When Ti6PdPt in #200 (+2.25% biaxial strain in the (110) plane) is calculated with r²SCAN+D3(BJ)-ATM, the average volume per atom is 16.1 Å3/atom.
When Al2SbAs in #123 is calculated with r2SCAN meta-GGA, the average volume per atom is 21.0 Å3/atom.
When Ag2GeTe2O in Cmc21 is calculated with MACE-MPA-0 (machine-learned potential), the average volume per atom is 27.8 Å3/atom.
We ran r2SCAN meta-GGA on Ca2SSe in #166 (-0.75% uniaxial strain along [0001]) and found that its average volume per atom is 24.6 Å3/atom.
We ran DFT (PBEsol) on Al3P2As in #156 (+2.25% biaxial strain in the (0001) plane) and found that its average volume per atom is 21.9 Å3/atom.
When HfZrSe2Te2 in #164 is calculated with optB88-vdW, the average volume per atom is 28.1 Å3/atom.
We ran MS-B86bl on Pb5C4Ge in I-4m2 and found that its average volume per atom is 21.5 Å3/atom.
In the lab, CdS (F-43m) shows a volume of 24.81 Å³/atom (diffraction). When hawleyite (cadmium sulphide) is calculated with AM05, the average volume per atom is 25.1 Å3/atom.